orthorhombic Ag₂AuZr (space group Pmm2, orthorhombic) by MS2 → mean atomic volume 18.2 Å3/atom
cubic AlPt₃ (space group Pm3̄m, cubic) by DFT (r2SCAN) (remark: without LO-TO splitting) → highest optical phonon frequency at Γ 214 cm-1
cubic SnCoMn₂ (space group F4̄3m, cubic), -2% biaxial strain in the (111) plane by optB88-vdW (remark: doubtful: the run may have ended in a false, metastable or unconverged electronic or spin state) → net spin moment 1.82 μB/atom; vs expt.: unstrained SnCoMn2 (F-43m): saturation moment per atom 0.745 μB (polycrystal, 5 K, SQUID)
B19 RhMo, +1.2% uniaxial strain along [010] by WC → DOS near E_F (about ±0.2 eV) 0.779 states/eV per atom, ⟨v_F⟩ 5.086 10⁵ m/s, strain-induced change in total energy 3.241 meV atom⁻¹, uniaxial stress σ (positive in tension) 5.609 GPa
GeS2 (space group I-42d), +1.2% biaxial strain in the (110) plane by DFT (r2SCAN) → lowest zone-centre optic mode frequency (negative when imaginary) 97.77 cm-1
tetragonal AlCuBaSi₂ (space group I4̄m2, tetragonal) by DFT-PBEsol → DOS near E_F (about ±0.2 eV) 0.230 states/eV per atom
trigonal CoLaPoO₆ (space group P312, trigonal) by DFT-PBEsol (remark: doubtful) → one-third of the trace of the high-frequency dielectric tensor 8.800, directionally averaged long-wavelength refractive index 2.966
trigonal Sn₆STe₅ (space group P3̄m1, trigonal) by SG4 → lowest zone-centre optic mode frequency (negative when imaginary) 27.86 cm-1
orthorhombic Cd₃S₂Te (space group Imm2, orthorhombic) by evGW@r2SCAN → calculated energy band gap 1.77 eV
AlSnS2 (space group R-3m) by DFT-PBEsol → mean atomic volume 20.8 Å3/atom
Si4GeSn3 (space group P2), -1.2% uniaxial strain along [001] by DFT (r2SCAN) → lowest zone-centre optic mode frequency (negative when imaginary) 59.05 cm-1
tetragonal Mg₃GeSe₄ (space group I4̄2m, tetragonal) by DFT-PBEsol → CBM effective mass 0.51 m_e
tetragonal Mg₂BaSi₂ (space group I4/mmm, tetragonal) by DFT (LDA) → DOS near E_F (about ±0.2 eV) 0.298 states/eV per atom
monoclinic BiCsN (space group C2/m, monoclinic) by DFT (r2SCAN) → heat of formation -0.32 eV/atom
AlYPd2 (space group P4/mmm) by DFT-PBEsol → ρλ figure of merit for c-axis transport 9.621 10⁻¹⁶ Ω m², Voigt-Reuss-Hill Poisson ratio ν_VRH 0.351, longitudinal wave velocity of the polycrystalline aggregate 4.671 km s⁻¹, shear sound speed (polycrystalline) 2.236 km s⁻¹, Debye temperature from elastic constants 290.4 K
orthorhombic Mo₂WTaN₄ (space group Amm2, orthorhombic) by DFT-PBEsol → Debye temperature from elastic constants 598.4 K